DFT results

We ran DFT-r2SCAN on Co2NiPd in P2_1/m (keeping the Co2NiCu lattice) and found that its average DOS within approximately ±0.2 eV of the Fermi level is 0.895 states/eV per atom, its near-EF spin polarization is -74.27 % and its highest spin moment of any atom is 1.870 Bohr magnetons. We ran SCAN+rVV10 on SrB2O3F2 in P31m (remark: doubtful) and found that its directional harmonic mean hole mass ⟨1/mh*⟩⁻¹ is 1.749 m0. We ran SevenNet-l3i5 (machine-learned potential) on L12 TiPd3 in Pm-3m (-1.2% (111) biaxial strain) (remark: without LO-TO splitting) and found that its ω_max(Γ) is 227 1/cm. When CrCo7 in P4/mmm (-1.5% (001) biaxial strain) is calculated with TASK, the average DOS within approximately ±0.2 eV of the Fermi level is 0.965 states/eV per atom, the near-EF spin polarization is -16.48 % and the highest spin moment of any atom is 2.523 Bohr magnetons. We ran SevenNet-0 (machine-learned potential) on Hg3Zn3Se5Te in P3m1 and found that its lowest zone-center optical phonon frequency (negative if imaginary) is 16.85 1/cm. We ran MACE-MPA-0 (machine-learned potential) on Rh3GaGe2 in P6/mmm (remark: without LO-TO splitting) and found that its ω_max(Γ) is 246 1/cm. We ran DFT-PBEsol on W2RhAl3 in R-3m and found that its volume per atom is 14.3 Å³ per atom. We ran DFT-r2SCAN on LuGaSn2 in P4/nmm and found that its volume per atom is 22.8 Å³ per atom. When K2PdHg2Cl8 in C2/m (-1.5% (100) biaxial strain) is calculated with TASK, the calculated band-gap energy is 2.25 eV. When ordered Hf0.25Ti0.25Zr0.5Te2 in C2 is calculated with r2SCAN+D3(BJ), the average nearest-neighbor distance at the 3-coordinate Te site is 2.863 Å. We ran DFT-r2SCAN on SrLi2Ni in Cmcm (keeping the SrLi2Pd lattice) and found that its bulk modulus K is 21 GPa. When KScTe2 in R-3m is calculated with AM05 (remark: without LO-TO splitting), the ω_max(Γ) is 234 1/cm. When Mo6Co7 in R-3m (under 1.5 GPa) is calculated with MACE-MPA-0 (machine-learned potential), the volume per atom is 12.5 Å³ per atom. In the lab, Mo6Co7 (R-3m) at ambient pressure shows a volume of 12.90 Å³/atom (diffraction). We ran PET-OMAD-S (machine-learned potential) on Hf3NiP in Cmcm and found that its volume per atom is 18.1 Å³ per atom. We ran DFT-HSE06 on CoPd2PtTe6 in R-3 (under 0.5 GPa) and found that its calculated band-gap energy is 0.00 eV. We ran r2SCAN+D3(BJ)-ATM+SOC on Ti2HfMoC4 in C2/m (+0.75% (001) biaxial strain) and found that its average DOS within approximately ±0.2 eV of the Fermi level is 0.323 states/eV per atom. When ordered Mg0.5Cd0.5Ni2Ga in Cmmm is calculated with DFT-HSE06, the average DOS within approximately ±0.2 eV of the Fermi level is 0.420 states/eV per atom. When Ba4W2SO7 in C2/m is calculated with r2SCAN+rVV10, the average DOS within approximately ±0.4 eV of the Fermi level is 0.315 states/eV per atom. When ZrAu2Al in P6_3/mmc is calculated with MACE-MPA-0 (machine-learned potential), the lowest zone-center optical phonon frequency (negative if imaginary) is 51.06 1/cm. We ran DFT-r2SCAN on Y3Ni4As4 in Immm and found that its volume per atom is 17.1 Å³ per atom. When Se2S in P1 is calculated with rev-vdW-DF2, the calculated band-gap energy is 0.94 eV. We ran PBEsol+DMFT on Mo3VS8 in P-6m2 (under 3 GPa) and found that its max. long-lived d moment (PM state) is 0.446 Bohr magnetons, its max. instantaneous d moment is 1.808 Bohr magnetons and its quasiparticle mass enhancement is 1.401. When Cs2SnF2Br4 in C2/m is calculated with DFT-r2SCAN, the volume per atom is 33.7 Å³ per atom. We ran DFT-PBEsol on Ni2AgCu6Sn3 in Imm2 (under 5 GPa) and found that its volume per atom is 13.5 Å³ per atom.